## hexagonal BaV$_{6}$O$_{11}$ (space group No. 194)
DFT-r2SCAN results
lattice constant a: 5.803 Å
lattice constant c: 13.226 Å

## MgBr2 (space group P-3m1)
vdW-DF3-opt2 results
formation energy: -1.54 eV/atom
expt.: formation enthalpy -123.9 kcal/mol (298 K)

## tetragonal Tl$_{6}$SeI$_{4}$ (thallium selenide iodide) (space group No. 128)
vdW-DF3-opt2 results
formation energy: -0.57 eV/atom
expt.: formation enthalpy -609.7 kJ/mol (298 K, EMF)

## antifluorite dimagnesium plumbide
r2SCAN+rVV10, corrected for spin-orbit coupling results
formation energy: -0.18 eV/atom
expt.: formation enthalpy -52.7 kJ/mol, or -0.182 eV/atom (fluorite, 298 K)

## chalcopyrite-type ZGP
RPBE results
remark: without LO-TO splitting
highest zone-center phonon frequency: 364 cm-1
expt.: highest zone-centre phonon 399 cm⁻¹ (optical phonon spectroscopy)

## chiolite Na$_{5}$Al$_{3}$F$_{14}$
DFT-HSE06 results
computed least direct gap: 8.99 eV

## orthorhombic CsGeB$_{3}$O$_{7}$ (space group No. 33)
r2SCAN0 results
volume: 13.7 Å³/atom
expt.: volume 13.69 Å³/atom (293 K, diffraction)

## monoclinic Ba$_{3}$Ta$_{2}$Se$_{9}$ (space group No. 14)
vdW-DF2 results
lattice constant a: 7.695 Å
lattice constant b: 12.835 Å
lattice constant c: 18.331 Å
cell angle β: 97.00 degrees
expt.: a = 7.358, b = 12.374, c = 17.593 Å (monoclinic Ba3TM2Se9 type, 273 K, single-crystal XRD, on the paper's own axes)

## Heusler Co$_{2}$TiSi
PBE0 results
spin moment of Co: 1.42 μB
spin moment of Ti: 0.39 μB

## tetragonal V$_{5}$Ge$_{3}$ (space group No. 140)
DFT-PBEsol results
lattice constant a: 9.470 Å
lattice constant c: 4.781 Å
expt.: a = 9.55, c = 4.83 Å (W5Si3 type)

## CaFeSi$_{2}$O$_{6}$ hedenbergite
revPBE results
volume: 11.8 Å³/atom
expt.: volume 11.27 Å³/atom (298 K, diffraction)

## tetragonal bismuthyl iodide (space group No. 129), on the r2SCAN+rVV10 structure
G0W0 from HSE06 results
computed least direct gap: 3.21 eV
expt.: smallest direct gap 1.94 eV (298 K, optical absorption)

## Cr2O3 (space group R-3c), on the r2SCAN+D3 structure
DFT-HSE06 results
remark: on the structure from r²SCAN+D3
electronic permittivity: 5.27
expt.: electronic permittivity 6.5 (from n squared)

## hexagonal Bi$_{2}$Ge$_{3}$O$_{9}$ (space group No. 176)
LAK results
volume: 15.5 Å³/atom
expt.: volume 14.86 Å³/atom (diffraction)

## orthorhombic Na$_{3}$VB$_{6}$O$_{13}$ (space group No. 19)
HSE06+D3 results
computed least direct gap: 5.32 eV

## orthorhombic CsErZnTe$_{3}$ (space group No. 63)
RPBE results
formation energy: -1.10 eV/atom